Compound & Symmetry & System & Theory & Result & measured \\
\hline
AgRu₂Mg₃ & P4/mmm, No. 123 & - & AM05 & theoretical electronic band gap 0.00 eV & - \\
c-boron nitride & - & +2.25% [110]/[001] shear strain & non-SCC DFTB (tight binding) & theoretical electronic band gap 8.43 eV & unstrained BN (zinc blende, F-43m): band gap = 6.2 eV (soft x-ray emission spectroscopy) \\
GaAgZr₂ & Fm3̄m, No. 225 & - & rMS-RPBEl & formation energy -0.35 eV atom⁻¹ & - \\
Bi₂GaAu₃ & I4/mmm, No. 139 & lattice parameters set to Au₃SnBi₂ values & r²SCAN & mean NN distance 2.769 angstrom; mean bond length between the Ga site and its 6 nearest neighbours 2.819 angstrom & - \\